Computed values

We ran DFT-PBEsol on tetragonal vanadium thallium fluoride (VTl2F4) (I4/mmm) (-2% biaxial strain in the (110) plane) and found that its net spin moment is 0.40 μ_B/atom.
We ran DFT-r2SCAN on Ba2Zn7Cd (P-4m2) (-1% uniaxial strain along [110]) and found that its lattice parameter a is 4.532 Å, its unit cell dimension c is 11.08 Å, its crystal density is 6.166 g/cm^3, its average nearest-neighbor distance ⟨d_NN⟩ is 2.818 Å, its minimum first-shell distance around Ba is 3.452 Å and its maximum first-shell bond length around barium is 3.938 Å.
When tetragonal Sc2ZrIn intermetallic (P4/mmm) is calculated with DFT-PBEsol, the ΔE_f is -0.28 eV/atom.
When NaLiWO4 (I-4) is calculated with LAK (remark: doubtful), the harmonic mean of the directional hole effective masses is 6.880 m_e.
When hexagonal Y3Au2Ag3 intermetallic (P-62m) is calculated with DFT-HSE06, the calculated electronic band gap is 0.00 eV.
We ran PET-OMat-S (machine-learned potential) on rhombohedral Ni3PdGeSi3 (R3) and found that its ΔE_f is -0.30 eV/atom.
When UFe2P2 (P4/nmm) (+1% biaxial strain in the (001) plane) is calculated with DFT-PBEsol, the calculated electronic band gap is 0.00 eV.
We ran DFT-r2SCAN on monoclinic SiSeS (P2/m) and found that its ΔE_f is -0.24 eV/atom.
We ran r²SCAN+D3(BJ) on trigonal tungsten tin sulfide (W2SnS6) (P3m1) (-2% biaxial strain in the (0001) plane) and found that its lattice strain Δd/d_0 of the (0001) planes is 0.835 %.
We ran r²SCAN+rVV10 on triclinic C10H8Br2Cl2N2Pd (P-1) (remark: doubtful) and found that its m_e* is 8.31 m_e.
When orthorhombic hafnium titanium nitride (Hf2TiN) (Cmmm) is calculated with optB88-vdW, the mean atomic volume is 16.5 Å³ per atom.
When triclinic C14H12O8S4 (P-1) (+1% biaxial strain in the (001) plane) is calculated with rVV10, the harmonic mean of the directional hole effective masses is 2.167 m_e.
When hexagonal strontium mercury arsenide (SrHgAs) (P-6m2) is calculated with vdW-DF, the mean atomic volume is 29.4 Å³ per atom.
We ran HSE06+D3(BJ) on trigonal iron cobalt selenide (FeCoSe) (P-3m1) (remark: doubtful: it includes the strain energy of another functional's geometry) and found that its ΔE_f is -0.28 eV/atom.
We ran DFT (LDA) on orthorhombic Cd3SeTe2 (C222) and found that its density of states N(E) averaged over approximately E_F ± 0.2 eV is 0.017 states/eV per atom.
When orthorhombic Ge2Si11C (Imm2) is calculated with MACE-MPA-0 (machine-learned potential), the mean atomic volume is 19.2 Å³ per atom.
When rhombohedral calcium iron ruthenium oxide (Ca3FeRuO8) (R3m) is calculated with PBEsol+DMFT, the maximum long-time d-shell magnetic moment in the paramagnetic phase is 3.674 μ_B and the maximum short-time (τ = 0) d-shell moment is 3.843 μ_B.
When orthorhombic TaAu2 intermetallic (Immm) is calculated with DFT-r2SCAN, the crystal density is 18.53 g/cm^3, the average nearest-neighbor distance ⟨d_NN⟩ is 2.807 Å, the lattice parameter a is 2.936 Å, the cell parameter along the b axis is 4.152 Å, the unit cell dimension c is 8.451 Å and the average nearest-neighbor distance at the 12-coordinate Au site is 2.898 Å.
When orthorhombic Mg5Pd3 intermetallic (Cmmm) is calculated with MACE-MPA-0 (machine-learned potential) (remark: without LO-TO splitting), the ω_max(Γ) is 333 cm⁻¹.
When monoclinic lead tin selenide (PbSn4Se5) (C2/m) (+1.2% biaxial strain in the (001) plane) is calculated with DFT-PBEsol, the elastic strain energy is 2.409 meV/atom and the half-trace of the in-plane stress tensor (compression negative) is 1.212 GPa.
We ran SevenNet-l3i5 (machine-learned potential) on tetragonal AuBSe2 (I-42d) and found that its ΔE_f is 0.10 eV/atom.
We ran DD-PBE0+SOC on orthorhombic carbon diselenide (Pnma) and found that its calculated min. direct gap is 3.753 eV.
We ran HISS+SOC on cubic niobium (Im-3m) (-1.6% biaxial strain in the (110) plane) and found that its mean atomic volume is 17.7 Å³ per atom. Measurements on unstrained Nb (Im-3m) find a volume of 18.56 Å³/atom (diffraction).
When Pt3Ni3Cd2 (Pmmm) is calculated with DFT-PBEsol, the density of states N(E) averaged over approximately E_F ± 0.2 eV is 0.951 states/eV per atom, the spin polarization near the Fermi level is -32.46 %, the polycrystalline shear modulus in the Voigt-Reuss-Hill approximation is 64.97 GPa, the VRH Young's modulus is 175.4 GPa, the max. atomic spin moment m_s is 0.532 μ_B and the polycrystalline Poisson's ratio ν (Hill average) is 0.350.